First-principles data

Compound, Space group, Method, Remark, Result, lab value
NaCrVO4, Imma, r²SCAN, -, net magnetic moment μ 0.29 μB per atom, -
Mg3Cd3Mn2Te8, Pmn21, r²SCAN+rVV10, -, E_form -0.69 eV per atom, -
alpha-MoO₃, -, r²SCAN+U, -, density 4.61 g/cm³; signed distance to the hull of all other phases (positive above) 29 meV atom⁻¹, density 4.71 g/cm³ (orthorhombic)
Mn1 O4 Ti1, "P4̄2₁m, tetragonal", r²SCAN+U, -, maximum local moment m_max 2.55 Bohr magnetons; magnetization 0.00 T; E(lowest non-FM order) − E(FM) -6.5 meV per magnetic atom, -
Ge2 Nd1 Rh2, "I4/mmm, tetragonal", PBE, 4f moments left out, net magnetic moment μ 0.00 μB per atom, "saturation moment per atom 0.518 μB (in a saturating field, 4.2 K, extraction magnetometry)"
H2 In1 O4 Rh1, "R3̄m, rhombohedral", r²SCAN, -, E_form -1.23 eV per atom, -
LiFePt2, P4/mmm, r²SCAN, -, atomic volume 13.5 Å3/atom, -
O4 Rb2 Ru1, "Pnma, orthorhombic", r²SCAN, -, maximum local moment m_max 0.79 Bohr magnetons; magnetization 0.00 T; E(lowest non-FM order) − E(FM) -4 meV per magnetic atom, -
Ni3 O4, "Cmmm, orthorhombic", PBE+U, -, atomic volume 10.4 Å3/atom, -
Ge1 Ni3 Sc2, "P6₃/mmc, hexagonal", r²SCAN, -, net magnetic moment μ 0.00 μB per atom, -
Hf1 K2 O3, "Immm, orthorhombic", r²SCAN, -, E_form -2.57 eV per atom, -
H1 Li1 O1, "P4/nmm, tetragonal", r²SCAN, -, density 1.51 g/cm³; signed distance to the hull of all other phases (positive above) -74 meV atom⁻¹; energy of cohesion 3.89 eV per atom, "density 1.46 g/cm³, cohesive energy 3.8519 eV per atom (single crystal, atomization enthalpy at 298.15 K)"
Mn1 N1 Pt2, "I4/mmm, tetragonal", PBE, -, maximum local moment m_max 2.65 Bohr magnetons; magnetization 0.73 T; spin polarization ratio at the Fermi energy (absolute value) 6 %; E(lowest non-FM order) − E(FM) 43 meV per magnetic atom, -
Sr2YN2Cl, R-3m, r²SCAN, -, net magnetic moment μ 0.00 μB per atom, -
orthorhombic CrVO4, Cmcm, spin-polarised G₀W₀@HSE06, -, E(lowest unoccupied d) − E_CBM (G₀W₀/HSE06) 0.00 eV, -
Bi4 Ge5 Te11, "R3̄m, rhombohedral", r²SCAN+D4, -, atomic volume 30.8 Å3/atom, -
Co₂(SO₄)₂(OH)·H₂O, "P1, triclinic", r²SCAN+U, -, atomic volume 10.1 Å3/atom, -
Cu4 La1 Zn2, "I4/mmm, tetragonal", r²SCAN, -, net magnetic moment μ 0.00 μB per atom, -
La1 Mo1 N3, "C2/c, monoclinic", r²SCAN, -, net magnetic moment μ 0.00 μB per atom, -
Ge1 Mg3 Se4, "I4/mmm, tetragonal", HSE06, -, computed minimum direct band gap 0.97 eV, -
Hf2 Ni2 Sn1, "P4₂/mnm, tetragonal", r²SCAN, -, rigidity modulus 77 GPa; Young's modulus of elasticity 199 GPa, -
Cl4 Li2 Mn1, "C2/m, monoclinic", r²SCAN+rVV10, -, maximum local moment m_max 4.40 Bohr magnetons; magnetization 0.00 T; E(lowest non-FM order) − E(FM) -4.7 meV per magnetic atom, -
Ca4 Cl6 O1, "R3, rhombohedral", PBE, -, E_form -2.50 eV per atom, -
CaAl2Si2-type BaCd₂As₂, -, PBE, -, computed minimum direct band gap 0.22 eV, "band gap 0.73 eV (powder, photoluminescence)"